First-principles data

| crystal | symmetry | system | theory | formation energy [eV/atom] | experiment |
|---|---|---|---|---|---|
| potassium bromate | P2₁3 | - | r2SCAN | -0.65 | KBrO3 (R3m): formation enthalpy -86.1 kcal/mol (298 K) |
| CuNiO₃ | R3̄ | - | r2SCAN | -0.84 | - |
| PPb₂Pt₆ | I4/mmm | - | r2SCAN | -0.29 | - |
| YAl3C3 | P-31m | - | r2SCAN | -0.28 | - |
| h-BN | P63/mmc | - | r2SCAN+D4 | -1.40 | formation enthalpy -250 kJ/mol (298 K, NIST-JANAF thermochemical tables) |
| KAcO2 | R-3m | - | r2SCAN | -2.79 | - |
| AlSc₂Zr | I4/mmm | - | PBE | -0.23 | - |
| Ac₂AsScSi | P4/nmm | - | r2SCAN | -1.05 | - |
| Ta5Ga3 | P63/mcm | - | r2SCAN | -0.24 | Ta5Ga3 (I4/mcm): formation enthalpy -226.4 kJ/mol, or -0.2933 eV/atom (powder, direct synthesis calorimetry at 1373 K) |
| tetragonal bismuth(III) oxychloride | P4/nmm | - | HSE06+D3 | -1.35 | formation enthalpy -366.9 kJ/mol (tetragonal, 298 K) |
| Ba2Y4Rh11 | P-3m1 | - | PBE | -0.53 | - |
| CsNaS2 | P63/mmc | - | r2SCAN+rVV10 | -1.05 | - |
| Ga₁₁Re₁₀Si₉ | P1 | - | r2SCAN | -0.28 | - |
| AgLa₂Sc | Fm3̄m | - | PBE | 0.03 | - |
| caesium hexafluorogermanate | Fm3̄m | - | r2SCAN | -3.02 | - |
| LuSeF | Cmcm | - | r2SCAN+rVV10 | -3.12 | - |
| C₂NiNp₂ | I4/mmm | - | r2SCAN | -0.26 | - |
| 1T-zirconium(IV) telluride | - | - | r2SCAN+rVV10 | -1.06 | formation enthalpy -294.1 kJ/mol (powder, 298.15 K, fluorine combustion calorimetry) |
| Sc2MgZrAs4 | I4/mmm | - | BEEF-vdW | -1.04 | - |
| MoNiP | P6̄2m | - | r2SCAN | -0.58 | - |
| AcRu₂Si₂ | I4/mmm | - | PBE | -0.82 | - |
| GeP₂S₆Zn | P3̄1c | - | r2SCAN | -0.38 | - |
| Y2RuGe | Fm-3m | - | r2SCAN | -0.51 | - |
| B2 AuMg | - | - | r2SCAN | -0.61 | - |
| iridium(III) fluoride | R3̄c | - | r2SCAN+rVV10 | -1.54 | formation enthalpy -1013 kJ/mol for Ir2F6 (0 K) |
| TaSBr | P-3m1 | - | HSE06+D3 | -1.05 | - |
| Pb7BeI16 | Cm | no spin | rev-vdW-DF2 | -0.59 | - |
| beta-hafnium chloronitride | - | - | r2SCAN+D4 | -2.19 | - |
| Cs₄S₇ | P1 | - | r2SCAN+rVV10 | -0.92 | - |
| tetragonal caesium azide | - | - | r2SCAN+rVV10 | -0.25 | formation enthalpy -2.4 kcal/mol (298 K) |
| kieserite-type MgSeO4·H2O | C2/c | - | r2SCAN | -1.42 | MgSeO4(H2O)1 (phase not stated): formation enthalpy -1294.4 kJ/mol (298 K) |
| MgO₁₂Re₂Sr₄ | P1̄ | - | r2SCAN | -2.62 | - |